Calculated properties

Th4C3N (R-3m) by DFT (r2SCAN) => D_calc 10.69 g/cc, energy above the convex hull of competing phases 3 meV atom⁻¹, cohesive energy per atom 7.19 eV atom⁻¹, D(E_F) 0.31 per eV per atom
(001)-oriented Y2Pd surface (I4/mmm) by DFT (r2SCAN) => work function φ 3.49 eV
K2Br (P63/mmc) by DFT (r2SCAN) => bulk modulus B 7 GPa
RbLi5Mg3V4Si16O48 (P-1) by DFT (r2SCAN) => computed energy band gap 2.75 eV
Sr3Cu2Ge3 (Cmcm) by DFT (r2SCAN) => bulk modulus B 50 GPa
SrCdB2O5 (C2/c) by r2SCAN, of the electrons alone, at long wavelengths => index of refraction (n) 1.762, double refraction 0.039
BaHfN2 (P4/nmm) by hybrid DFT (HSE06) => computed lowest direct bandgap 2.32 eV; vs lab value: smallest direct gap 2.18 eV (298 K, diffuse reflectance)
PdBi (P63/mmc) by r2SCAN+rVV10 => bulk modulus B 106 GPa
HgZnSe2 (I-42d) by r2SCAN+rVV10 => D_calc 6.92 g/cc, energy above the convex hull of competing phases 17 meV atom⁻¹, cohesive energy per atom 2.48 eV atom⁻¹
AgAl2F7 (Imma) by DFT (r2SCAN) => enthalpy of formation -3.31 eV atom⁻¹
Ti3WC4 (R-3m) by DFT (r2SCAN) => enthalpy of formation -0.80 eV atom⁻¹
(011)-oriented In14CrGe6S28 surface (P-1) by DFT (r2SCAN) (remark: may be polar) => surface energy σ 0.29 J m⁻²
(110)-oriented TiGeSi surface (Fdd2) by DFT (r2SCAN) => surface energy σ 1.67 J m⁻²
CuAlTe2 (I-42d), Ni on Cu's site by r2SCAN+rVV10, against HSE06's band edges => donor ionization energy ΔE_D from the conduction band edge 1.82 eV, acceptor charge transition level referenced to the VBM 1.26 eV, ionization energy of the deepest defect level, measured from the nearer band edge 1.00 eV, acceptor-related photoluminescence band maximum ħω_max 1.09 eV, classical capture barrier 1.67 eV
Rh2Pd6ZnIn7 (P4/mmm) by r2SCAN+rVV10 => D_calc 10.76 g/cc, energy above the convex hull of competing phases 13 meV atom⁻¹, cohesive energy per atom 4.22 eV atom⁻¹, D(E_F) 0.38 per eV per atom
Te6S3O20 (Pmn21) by r2SCAN+D4 => V/N 14.7 Å^3/atom